DFT results

Ba1 N2 Sn1 in P4/nmm, #129, on the lattice of BaTiN2 | r²SCAN (remark: without LO-TO splitting) | highest Γ-point phonon frequency: 718 cm-1
HfTa2N in P4/nmm | PET-OMat-S (machine-learned potential) (remark: without LO-TO splitting) | highest Γ-point phonon frequency: 544 cm-1
Hf2 Rh1 in P-3m1, #164 | SevenNet-l3i5 (machine-learned potential) (remark: without LO-TO splitting) | highest Γ-point phonon frequency: 140 cm-1
F6 Pd1 Sr1 in R-3m, #166 | r²SCAN (remark: without LO-TO splitting) | highest Γ-point phonon frequency: 593 cm-1
Ga3Al2As4Sb in R3m, on the lattice of Ga3Al2P4Sb | PBEsol (remark: without LO-TO splitting) | highest Γ-point phonon frequency: 400 cm-1
Al1 Cu2 Ga1 Zr2 in P-6m2, #187 | PBEsol (remark: without LO-TO splitting) | highest Γ-point phonon frequency: 353 cm-1
Al1 C1 Ta2 in R3m, #160 | PET-OMat-S (machine-learned potential) (remark: without LO-TO splitting) | highest Γ-point phonon frequency: 655 cm-1
cesium dibromoiodate(I) in P63/mmc, #194 | PBEsol (remark: without LO-TO splitting) | highest Γ-point phonon frequency: 207 cm-1
YTi2Al4 in I4/mmm | PBEsol (remark: without LO-TO splitting) | highest Γ-point phonon frequency: 357 cm-1
Mg7ZnSn4 in P-43m, on the lattice of Mg7ZnGe4 | SevenNet-0 (machine-learned potential) (remark: without LO-TO splitting) | highest Γ-point phonon frequency: 311 cm-1
Br1 Cl1 O4 Pb2 Sb2 in Amm2, #38, +1.6% uniaxial strain along [001], other dimensions held | r²SCAN (remark: without LO-TO splitting) | highest Γ-point phonon frequency: 569 cm-1
tiemannite (mercuric selenide), -1.5% uniaxial strain along [111] | MACE-MPA-0 (machine-learned potential) (remark: without LO-TO splitting) | highest Γ-point phonon frequency: 107 cm-1 [measured: unstrained HgSe (F-43m): highest zone-centre phonon = 133 cm⁻¹ (90 K, Raman scattering)]
Pb4 Sn1 Te5 in R-3m, #166 | rev-vdW-DF2 (remark: without LO-TO splitting) | highest Γ-point phonon frequency: 121 cm-1
Ag2 O6 Te1 Zr1 in R3, #146 | HSE06 (remark: without LO-TO splitting) | highest Γ-point phonon frequency: 695 cm-1
β-As2Te3 in R-3m, +1.6% biaxial strain in the (0001) plane | BEEF-vdW (remark: without LO-TO splitting) | highest Γ-point phonon frequency: 185 cm-1 [measured: unstrained As2Te3 (R-3m): highest zone-centre phonon = 198.3 cm⁻¹ (powder, 295 K, Raman scattering)]
B20 PdAl, +2% biaxial strain in the (001) plane, other dimensions held | PBEsol (remark: without LO-TO splitting) | highest Γ-point phonon frequency: 323 cm-1
Ca2 I1 P1 in R-3m, #166 | PBEsol (remark: without LO-TO splitting) | highest Γ-point phonon frequency: 255 cm-1
t-lanthanum orthoniobate | PBEsol (remark: without LO-TO splitting) | highest Γ-point phonon frequency: 792 cm-1 [measured: LaNbO4 (C2/c): highest zone-centre phonon = 803 cm⁻¹ (at room temperature, by Raman spectroscopy, on a polycrystal)]
C5 Cr1 Mo1 Si3 in R3m, #160 | PET-OMat-S (machine-learned potential) (remark: without LO-TO splitting) | highest Γ-point phonon frequency: 790 cm-1
Hf4IrAu in P4/mmm, +3% uniaxial strain along [001] | HSE06 (remark: without LO-TO splitting) | highest Γ-point phonon frequency: 181 cm-1
Ag1 Pd1 in P-6m2, #187 | PBEsol (remark: without LO-TO splitting) | highest Γ-point phonon frequency: 206 cm-1
Ru3 Ti2 Y1 in P4/mmm, #123 | r²SCAN (remark: without LO-TO splitting) | highest Γ-point phonon frequency: 354 cm-1
Pt1 Ta5 in Cmmm, #65 | EAM (force field) (remark: without LO-TO splitting) | highest Γ-point phonon frequency: 159 cm-1
half-Heusler NaZnSb in F-43m | PET-OMat-S (machine-learned potential) (remark: without LO-TO splitting) | highest Γ-point phonon frequency: 176 cm-1
Rh1 Ti2 in I4/mmm, #139, +1% biaxial strain in the (100) plane | HSE06 (remark: without LO-TO splitting) | highest Γ-point phonon frequency: 362 cm-1
Al5 As4 Bi3 In2 in R3m, #160, +1.6% uniaxial strain along [1-100], other dimensions held | r²SCAN (remark: without LO-TO splitting) | highest Γ-point phonon frequency: 358 cm-1
NbGa3 in I4/mmm, +0.8% uniaxial strain along [001] | PET-OMat-S (machine-learned potential) (remark: without LO-TO splitting) | highest Γ-point phonon frequency: 235 cm-1
Ca1 Co1 Cu1 La1 in Amm2, #38 | MACE-MPA-0 (machine-learned potential) (remark: without LO-TO splitting) | highest Γ-point phonon frequency: 179 cm-1
ZrNiCuAl in F-43m | PBEsol (remark: without LO-TO splitting) | highest Γ-point phonon frequency: 278 cm-1
As2 B7 Sb5 in R3m, #160 | MACE-MPA-0+D3(BJ) (machine-learned potential) (remark: without LO-TO splitting) | highest Γ-point phonon frequency: 497 cm-1
FrAgCu2Se2 in C2/m | PBEsol (remark: without LO-TO splitting) | highest Γ-point phonon frequency: 332 cm-1
LiBaN in P42/mmc | PBEsol (remark: without LO-TO splitting) | highest Γ-point phonon frequency: 548 cm-1